First-principles data

When Mg$_{4}$Mo$_{2}$O$_{9}$ (space group C2/c) is calculated with HSE06, on the structure from r2SCAN, the electronic permittivity is 4.12.
We ran r2SCAN on La$_{2}$Mo$_{2}$O$_{9}$ (LAMOX) (space group P1) and found that its electronic permittivity is 4.37, its lowest optical vibration at Γ is 59 cm⁻¹ and its highest vibration at Γ, with the longitudinal shift is 964 cm⁻¹.
We ran r2SCAN on ZnGaPS (space group R3m) and found that its electronic permittivity is 7.23.
When ordered In$_{0.5}$GaAl$_{0.5}$O$_{3}$ (space group P2$_{1}$/m) is calculated with r2SCAN, the electronic permittivity is 3.63, the lowest optical vibration at Γ is 75 cm⁻¹ and the highest vibration at Γ, with the longitudinal shift is 799 cm⁻¹.
When La$_{2}$Bi$_{4}$O$_{9}$ (space group P2$_{1}$/c) is calculated with r2SCAN, the electronic permittivity is 4.92, the lowest optical vibration at Γ is 12 cm⁻¹, the highest vibration at Γ, with the longitudinal shift is 609 cm⁻¹ and the mean frequency of the polar vibrations is 62 cm⁻¹.
We ran r2SCAN on CaGa4O7 (space group C2/c) and found that its electronic permittivity is 3.15, its lowest optical vibration at Γ is 84 cm⁻¹ and its highest vibration at Γ, with the longitudinal shift is 834 cm⁻¹.
We ran PBE0 on In$_{2}$SiF$_{6}$ (space group Fm-3m) and found that its electronic permittivity is 2.60, its lowest optical vibration at Γ is 24 cm⁻¹ and its highest vibration at Γ, with the longitudinal shift is 765 cm⁻¹.
We ran HSE06 on ilmenite-type MgGeO3 (space group R-3) and found that its electronic permittivity is 3.29, its lowest optical vibration at Γ is 205 cm⁻¹ and its highest vibration at Γ, with the longitudinal shift is 769 cm⁻¹.
We ran HSE06 on pyrochlore lanthanum hafnium oxide and found that its electronic permittivity is 4.05, its lowest optical vibration at Γ is 45 cm⁻¹ and its highest vibration at Γ, with the longitudinal shift is 761 cm⁻¹.
When CaAlB$_{3}$O$_{7}$ (space group Cmme) is calculated with r2SCAN, the electronic permittivity is 3.00, the lowest optical vibration at Γ is 107 cm⁻¹ and the highest vibration at Γ, with the longitudinal shift is 1400 cm⁻¹.
When SrAl2O4 (space group C2) is calculated with r2SCAN, the electronic permittivity is 2.75, the lowest optical vibration at Γ is 73 cm⁻¹ and the highest vibration at Γ, with the longitudinal shift is 946 cm⁻¹.
When Pr$_{3}$Re$_{2}$O$_{9}$ (space group P-1) is calculated with HSE06, the electronic permittivity is 5.06, the lowest optical vibration at Γ is 61 cm⁻¹ and the highest vibration at Γ, with the longitudinal shift is 798 cm⁻¹.
We ran HSE06, on the structure from r2SCAN on tetragonal gadolinium molybdate and found that its electronic permittivity is 3.13.
We ran r2SCAN on ZnSb$_{2}$O$_{4}$ (zinc antimonite) (space group P4$_{2}$/mbc) and found that its electronic permittivity is 4.50, its lowest optical vibration at Γ is 52 cm⁻¹ and its highest vibration at Γ, with the longitudinal shift is 740 cm⁻¹.
We ran r2SCAN on Ba$_{2}$Ta$_{2}$O$_{7}$ (space group Cmcm) and found that its electronic permittivity is 4.32, its lowest optical vibration at Γ is 20 cm⁻¹ and its highest vibration at Γ, with the longitudinal shift is 869 cm⁻¹.
When Zn2Ga2O5 (space group R3m) is calculated with r2SCAN, the electronic permittivity is 4.07, the lowest optical vibration at Γ is 65 cm⁻¹ and the highest vibration at Γ, with the longitudinal shift is 731 cm⁻¹.
When Ruddlesden-Popper strontium orthotitanate (space group I4/mmm) is calculated with r2SCAN, the electronic permittivity is 4.55, the lowest optical vibration at Γ is 117 cm⁻¹ and the highest vibration at Γ, with the longitudinal shift is 727 cm⁻¹. In experiments on it, the electronic permittivity is 4.5 (powder, infrared reflectivity fit).
When Sr4LaO(BO3)3 (space group Cm) is calculated with r2SCAN, the electronic permittivity is 3.00, the lowest optical vibration at Γ is 50 cm⁻¹ and the highest vibration at Γ, with the longitudinal shift is 1327 cm⁻¹.
When ZrSnO4 (space group Cmmm) is calculated with r2SCAN, the electronic permittivity is 4.32, the lowest optical vibration at Γ is 125 cm⁻¹ and the highest vibration at Γ, with the longitudinal shift is 764 cm⁻¹.
We ran HSE06, on the structure from r2SCAN+U on CaNdMnTiO$_{6}$ (space group Pc) and found that its electronic permittivity is 5.00.
When tetragonal zircon BiVO4 (space group I41/amd) is calculated with HSE06, the electronic permittivity is 4.95, the lowest optical vibration at Γ is 56 cm⁻¹ and the highest vibration at Γ, with the longitudinal shift is 952 cm⁻¹.
We ran r2SCAN on HfTiO4 (space group P21212) and found that its electronic permittivity is 5.52, its lowest optical vibration at Γ is 102 cm⁻¹ and its highest vibration at Γ, with the longitudinal shift is 800 cm⁻¹.
We ran PBE0 on SrMgHf$_{7}$O$_{16}$ (space group P1) and found that its electronic permittivity is 3.94, its lowest optical vibration at Γ is 83 cm⁻¹ and its highest vibration at Γ, with the longitudinal shift is 819 cm⁻¹.
When BaNiTeO6 (space group P312) is calculated with r2SCAN+U, the electronic permittivity is 4.67, the lowest optical vibration at Γ is 93 cm⁻¹ and the highest vibration at Γ, with the longitudinal shift is 705 cm⁻¹.